Calculated properties

## 2H-tungsten ditelluride (P6$_3$/mmc)
r2SCAN+rVV10 results
G-modulus: 32 GPa
elastic modulus: 77 GPa
experiment: WTe2 (Pmn21): Young's modulus 149.1 GPa (monolayer)

## Rb$_2$InGe$_4$As$_7$ (Cm)
r²SCAN results
cell volume per atom: 29 Å³/atom

## K$_2$NaCuF$_6$ elpasolite
r2SCAN+U results
largest atomic magnetic moment: 1.24 μB
saturation magnetic polarisation J$_s$: 0.00 T
E(lowest non-FM order) − E(FM): -3 meV per magnetic atom

## Co$_4$MnS$_8$ (C2/m)
time-dependent r2SCAN results
energy loss at the strongest EEL peak by time-dependent density functional theory: 23.5 eV

## Ca(SH)Br (P63mc)
an optimally tuned hybrid (PBE-based, with a spin-orbit correction) results
calculated band gap indirectness (E$_{dir}$ − E$_g$) from the optimally tuned hybrid: 0.00 eV

## tetradymite-type Sb$_2$Te$_2$Se (R-3m)
HSE06+D3 results
maximum phonon frequency ω$_{max}$ at Γ (HSE06, no NAC): 196 cm-1
dominant Raman peak position (HSE06, 150–450 cm⁻¹ window): 196 cm-1
experiment: highest zone-centre phonon 168 cm⁻¹ (rhombohedral tetradymite-type, 300 K, polarised micro-Raman)

## Hf$_5$CuSb$_3$ (P6$_3$/mcm)
the bands' velocities (r2SCAN, with PBEsol's spin-orbit correction) results
bare plasma frequency from the r2SCAN functional, after any correction for spin-orbit effects: 2.83 eV

## Ti3MnFe2Co2 (R-3m)
r²SCAN results
crystal density: 7.01 g/cm3
formation energy with respect to competing phases: 25 meV/atom
atomisation energy per atom: 4.79 eV atom⁻¹
total density of states (TDOS) at E$_F$: 0.38 per eV per atom

## MgCd$_4$Te$_5$ (I-4m2)
r2SCAN, on the structure from HSEsol, of the electrons alone, at long wavelengths results
index of refraction computed with r²SCAN: 2.611
birefringence Δn (r2SCAN): 0.020

## BaCu$_2$GeS$_4$ (P3$_1$21), temperature: 300, mass of: Ba, mass: 87.6
Boltzmann equation in the hybrid HSE06, with Ba's mass set to 87.6 results
κ$_C$/(κ$_P$ + κ$_C$) at room temperature (phonon BTE, HSE06, mass substitution on one element): 14.54 %
4ph share of the total scattering rate of heat-carrying phonons at room temperature (HSE06 phonon BTE, mass substitution on one element): 9.8 %
50% heat accumulation mean free path Λ$_{50}$ at room temperature from the Boltzmann transport equation (HSE06, mass substitution on one element): 41.4 nm
lattice thermal conductivity along the a axis at room temperature from the Boltzmann transport equation using HSE06, with the mass of one element altered: 1.54 W/mK
lattice thermal conductivity along the b axis at room temperature from the Boltzmann transport equation in HSE06 with the atomic mass of one element changed: 1.54 W/mK
c-axis κ$_L$ at room temperature (HSE06, phonon BTE, one element's mass modified): 1.39 W/mK

## B2 strontium oxide
r²SCAN results
crystal density: 5.76 g/cm3
formation energy with respect to competing phases: 381 meV/atom
atomisation energy per atom: 4.91 eV atom⁻¹
experiment: SrO (Fm-3m): cohesive energy 240.9 kcal/mol (experimental atomization energy per formula unit); SrO (cubic, Fm-3m): density 4.99 g/cm³ (single crystal, 300 K)

## AlS (P63/mmc)
HSE06+D3 results
calculated direct band gap: 3.11 eV
crystal density: 2.35 g/cm3
formation energy with respect to competing phases: 77 meV/atom

## LiLa$_2$NbO$_6$ (P2$_1$/c), treated as non-magnetic
r2SCAN+U results
ΔE$_f$: -3.4 eV atom⁻¹

## LiAgO (I4/mmm)
r²SCAN results
net spin moment: 0.0 μ_B/atom

## Sc$_2$TiO$_5$ (Amm2)
DD-r2SCANH results
DD-r2SCANH minimum direct gap minus fundamental gap: 0.02 eV

## Mg3N2 (Ia-3)
r2SCAN+rVV10 results
cell volume per atom: 12 Å³/atom

## Ba$_5$OS$_4$ (R-3m)
HSE results
calculated direct band gap: 3.21 eV
crystal density: 4.57 g/cm3
formation energy with respect to competing phases: 58 meV/atom

## Mo$_2$Se$_3$S (P3m1)
G₀W₀@r2SCAN results
fast impact-ionisation onset E$_{onset}$ (electrons, G0W0): 4.54 eV
calculated G0W0 band gap used for the impact ionization rates: 1.17 eV
onset energy of fast impact ionization for holes (G0W0): 4.0 eV
G0W0 electron lifetime at 15 eV above the CBM: 0.51 fs

## SrCu(SO$_3$)$_2$ (C2/c)
r2SCAN+U results
bulk modulus K: 54 GPa

## Ba$_5$Bi$_2$O$_2$ (C2/m)
HSE results
calculated direct band gap: 0.25 eV

## Lu$_5$Ge$_3$ (P6$_3$/mcm)
r²SCAN results
bulk modulus K: 84 GPa

## Ba$_2$In$_2$Se$_5$(101) surface (Pbca)
r²SCAN results
remark: perhaps lowered by a distortion
surface formation energy: 0.5 J m⁻²

## Mg2PbN (magnesium lead nitride) (P6_3/mmc)
r²SCAN results
bulk modulus K: 69 GPa

## yttrium orthoaluminate (YAlO$_3$) (Pnma)
Boltzmann equation in r2SCAN results
ratio of coherence conductivity κ$_c$ to total lattice thermal conductivity κ$_L$ at room temperature (BTE with the r2SCAN functional): 5.36 %
κ$_{ph}$ anisotropy ratio (max/min, 300 K, r2SCAN-BTE): 1.26
lattice thermal conductivity along the least conductive direction at room temperature (BTE, r2SCAN): 9.74 W/mK
r2SCAN average phonon linewidth-to-frequency ratio at room temperature: 1.5 %
average κ$_L$ at room temperature (BTE, r2SCAN): 11.29 W/mK
experiment: thermal conductivity 11 W/(m K) (orthorhombic, single crystal, 300 K, undoped)